{"compound": "CaCl₆Li₂Pb", "space_group": "R3", "method": "DFT (LDA)", "calculated minimum vertical band gap [eV]": 4.036}
{"compound": "C₅H₁₀N₂O₇P₂", "space_group": "P1̄", "system": "at 2 GPa", "method": "DFT (LDA)", "calculated minimum vertical band gap [eV]": 4.668}
{"compound": "InNa₂ScSe₄", "space_group": "I4̄", "system": "at the lattice parameters of Na₂InGaSe₄", "method": "AM05", "calculated minimum vertical band gap [eV]": 2.436}
{"compound": "AsSCl", "space_group": "P-1", "method": "HSE06+D3(BJ)", "calculated minimum vertical band gap [eV]": 3.282}
{"compound": "Hg2Zn2SeTe3", "space_group": "P-4m2", "method": "DFT-HSE06", "calculated minimum vertical band gap [eV]": 0.690, "median optical transition energy [eV]": 4.665}
{"compound": "BBrClI", "space_group": "P2₁/m", "system": "(010) in-plane biaxial strain of -1%", "method": "HSE06+D3", "calculated minimum vertical band gap [eV]": 4.692}
{"compound": "coesite (O₂Si)", "space_group": "C2/c", "method": "DSH", "calculated minimum vertical band gap [eV]": 10.31, "experiment": "O2Si (P42/mnm): optical gap = 8.75 eV (single crystal, 290 K, optical absorption threshold)"}
{"compound": "SeSr₄Te₃", "space_group": "Cmmm", "system": "under uniaxial strain of +2.4% in the [100] direction", "method": "DFT-HSE06", "calculated minimum vertical band gap [eV]": 2.416, "mh* (harmonic average over directions) [m₀]": 0.395, "total energy per atom referenced to zero strain [meV/atom]": 3.048, "σ (uniaxial, tension positive) [GPa]": 1.179}
{"compound": "C₃IN", "space_group": "P2₁/m", "system": "at the lattice parameters of C₃BrN", "method": "DSH", "calculated minimum vertical band gap [eV]": 5.204}
{"compound": "Ca2Cu2ZnO2S2", "space_group": "I4/mmm", "system": "+1.5% biaxial strain in the (100) plane", "method": "DFT-HSE06", "calculated minimum vertical band gap [eV]": 2.359}
{"compound": "FLaTe", "space_group": "P4/nmm", "method": "DFT-HSE06", "calculated minimum vertical band gap [eV]": 1.104}
{"compound": "GeMg₄O₈Si", "space_group": "F4̄3m", "system": "(001) in-plane biaxial strain of -0.75%", "method": "DFT-HSE06", "calculated minimum vertical band gap [eV]": 6.081, "total energy per atom referenced to zero strain [meV/atom]": 1.303, "average in-plane stress (tensile positive) [GPa]": -2.692}
{"compound": "CORb", "space_group": "I4/mmm", "method": "DFT-HSE06", "calculated minimum vertical band gap [eV]": 3.576, "median optical transition energy [eV]": 10.67}
{"compound": "breathing pyrochlore Cr₄CuInSe₈", "system": "uudd state", "method": "HSE12s", "calculated minimum vertical band gap [eV]": 1.067, "largest on-site spin moment [μB]": 3.122}
{"compound": "Ti2Au2AlIn", "space_group": "P-4m2", "method": "HSEsol+SOC", "calculated minimum vertical band gap [eV]": 0.872, "mh* (harmonic average over directions) [m₀]": 0.969, "modulus of rigidity (Hill average) [GPa]": 61.28, "modulus of elasticity (Hill average) [GPa]": 160.1, "elastic modulus C11 [GPa]": 229.6, "elastic modulus C12 [GPa]": 76.24}
{"compound": "CaF₆Ti", "space_group": "Fm3̄m", "system": "(001) in-plane biaxial strain of +1%", "method": "r²SCANh", "calculated minimum vertical band gap [eV]": 6.484}